PBE+D3 run on GaAlO3 (space group R3c), +1.6% uniaxial strain along [0001] finished: computed smallest direct gap = 3.874 eV; vs experimental value: GaAlO3 (alloy, R-3c): band gap 6.45 eV (film, XPS energy-loss onset)
LDA run on MgZn2O3 (space group Imm2) finished: computed smallest direct gap = 1.450 eV; vs experimental value: MgZn2O3 (alloy, P63mc): band gap 3.99 eV (film, optical transmission)
r2SCAN+rVV10 run on PbSnS3 (space group R3m) finished: computed smallest direct gap = 0.797 eV; vs experimental value: PbSnS3 (orthorhombic, Pnma): band gap 1.05 eV
HSEsol run on TiSiN2O (space group Cc) finished: computed smallest direct gap = 3.772 eV
HSE06@PBE run on Hf2N2IBr, two-dimensional crystal finished: computed smallest direct gap = 3.226 eV
GW (G0W0 from LDA) run on cubic perovskite BTO finished: computed smallest direct gap = 3.185 eV; vs experimental value: band gap 3.41 eV (thermal gap from high-temperature equilibrium conductivity (above 600 C), conductivity minimum vs PO2)
GGA-PBEsol run on Ba2SrPbHf4O12 (space group I4/mmm), -2.4% [100] uniaxial strain finished: computed smallest direct gap = 3.572 eV
HSEsol run on ScBa2TaO6 (space group Pmm2) finished: computed smallest direct gap = 2.827 eV; vs experimental value: ScBa2TaO6 (Fm-3m): band gap 4.66 eV (powder, diffuse reflectance)
PBE0 run on rock salt lead(II) telluride finished: computed smallest direct gap = 1.634 eV; vs experimental value: smallest direct gap 0.32 eV (rocksalt, 300 K)
LDA run on Pb2SnTiO6 (space group P4/mmm) finished: computed smallest direct gap = 1.784 eV
HSE06@PBE run on hafnia (space group Pca21) finished: computed smallest direct gap = 6.572 eV; vs experimental value: HfO2 (monoclinic, P21/c): smallest direct gap 5.61 eV (powder, 300 K, diffuse reflectance)
r²SCAN run on Zn5S2Se3 (space group I-4m2), biaxially strained by +1% in the (100) plane finished: computed smallest direct gap = 1.830 eV; vs experimental value: ZnS0.4Se0.6 (alloy, F-43m): band gap 2.83 eV (film, optical transmittance)